crystal, symmetry, system, theory, remark, result, experiment
Rb3Bi, -, "(0001) film, about 12 Å thick, with K for the outermost Rb", GGA-PBE, -, ionisation energy 2.4 eV, -
PtNiAl₃, "Cm, #8", "zinc atom occupying an aluminum lattice site (next to 6 Al, 2 Ni and 3 Pt), -0.5% biaxial strain in the (112̄0) plane, 1/18 doping", AM05, doubtful: it includes the strain energy of another functional's geometry, ΔE_sub 0.9 eV, -
InGaS₂, "P6̄m2, #187", -, PBE+D3(BJ), -, cell length a 3.727 Å; cell length c 15.84 Å, -
(110) nickel(II) sulfide surface, "Fm3̄m, #225", 9.9 Å thick film, GGA-PBEsol, -, average nearest-neighbor distance 2.240 Å; distance between the top and bottom atomic planes of the slab 8.146 Å; min. internuclear distance 2.183 Å, -
SrCaZnN₂, "Cmcm, #63", -, MACE-MPA-0 (machine-learned potential), -, formation enthalpy -0.7 eV per atom, -
(100) zirconium silicate surface, "I4̄m2, #119", 7.4 Å thick film, GGA-PBE, -, electron affinity χ 2.6 eV, -
BaPbSSe, "R3m, #160", -, WC, -, electron effective mass m* 0.24 m_e, -
WMoS₂Se₂, "Cm, #8", "two-dimensional crystal, thickness of 3 layers", HSE03, -, calculated bandgap 1.4 eV, "WMoS2Se2 (alloy, P63/mmc): optical gap = 1.74 eV (nanostructure, UV-Vis absorbance)"
Co2P, Pnma, "(001) surface, 13.1 Å film", PBE+rVV10L, doubtful: it includes the strain energy of another functional's geometry, specific surface energy 2.4 J/m2, -
(100) calcium ruthenium trioxide surface, "Pnma, #62", 8.3 Å thick film, GGA-PBE, doubtful: it includes the strain energy of another functional's geometry, specific surface energy 1.3 J/m2, -
Zr3CN, R-3, "(0001) surface, 10.5 Å film", GGA-PBEsol, -, vacuum work function 4.6 eV, -
PtCoO2, R-3m, -, GGA-PBEsol, -, DOS near E_F (about ±0.4 eV) 0.262 states/eV per atom, -